Within vdW-DF3-opt1, MgCdPt2O6 (#146) (on the lattice of MgZnPt2O6) is found to have a computed Eg (direct) of 1.151 eV. CuAlSTe (#24) was studied in DFT (LDA), where its computed Eg (direct) equals 0.712 eV. Within TPSS, RbAsS2 (#9) (+2% biaxial strain in the (010) plane) is found to have a computed Eg (direct) of 2.189 eV. In4AlGaAs4Sb2 (#1) was studied in TASK, where its computed Eg (direct) equals 0.621 eV. ordered In0.25Ga0.75P (#160) was studied in HSEsol+SOC, where its computed Eg (direct) equals 1.782 eV. Within DFT (PBEsol), perovskite lanthanum lutetium oxide (+1% uniaxial strain along [100]) is found to have a computed Eg (direct) of 4.089 eV. In the lab, unstrained LaLuO3 (perovskite, Pnma) shows an optical gap of 5.6 eV. Within hybrid DFT (HSE06), aluminium niobate (#216) is found to have a computed Eg (direct) of 6.604 eV. mercury(I) iodide (#139) was studied in evGW0@r²SCAN, where its computed Eg (direct) equals 3.053 eV. Within DFT (PBEsol), Pb2SSe (I41/amd) is found to have a computed Eg (direct) of 0.165 eV. Experiment gives PbS0.5Se0.5 (alloy, Fm-3m) a band gap of 0.33 eV (300 K). Within BEEF-vdW, HfZrTiSe6 (#149) (at 1.5 GPa) (remark: doubtful: the gap is so narrow that the bands may be crossed or inverted) is found to have a computed Eg (direct) of 0.612 eV. CuGaSnSe4 (I-4) was studied in TASK, where its computed Eg (direct) equals 1.153 eV. Within TM, YAlO3 (R-3) is found to have a computed Eg (direct) of 4.725 eV.